Formula; Symmetry; Case; Theory; Remark; Result; observed
Ga1 In1 Pu2; P4/mmm; -; r2SCAN; doubtful: it relaxed to a cell whose proportions differ from the given one's by over 8%; magnetic moment per atom 0.00 μB/atom; -
Mg1 Ni9 Y2; R3m; -0.75% biaxial strain in the (10-10) plane; PBEsol; -; "DOS within ~0.4 eV of EF 1.010 states/eV per atom; spin polarisation near the Fermi level -14.96 %; largest on-site spin moment 0.217 Bohr magnetons; elastic strain energy 1.171 meV atom⁻¹; average in-plane stress (tensile positive) -1.944 GPa"; -
As1 Au1 Ca1; P-62m; -; PBEsol; -; average volume per atom 20.4 A^3/atom; -
Pb5SnSe6; P-3m1; +2% uniaxial strain along [0001]; r2SCAN; -; average volume per atom 29.3 A^3/atom; -
Gd1 Sn3; P4/mmm; -; CHGNet 0.3.0 (machine-learned potential); -; average volume per atom 26.3 A^3/atom; Gd1 Sn3 (Pm-3m): volume 25.46 Å³/atom (diffraction)
Cd5 Sc4 Zr1; P4/mmm; on the lattice of Sc4ZrZn5; r2SCAN; -; "mean NN distance 2.871 Å; ⟨dNN⟩ (Cd site, 8-fold coordination) 2.882 Å"; -
Ti2V3Mo; R-3m; -; SevenNet-0 (machine-learned potential); doubtful: it relaxed to a cell whose proportions differ from the given one's by over 8%; compression modulus 157 GPa; -
MgAu8; I4/mmm; -; LDA; doubtful: it includes the strain energy of another functional's geometry; formation enthalpy -0.19 eV/atom; -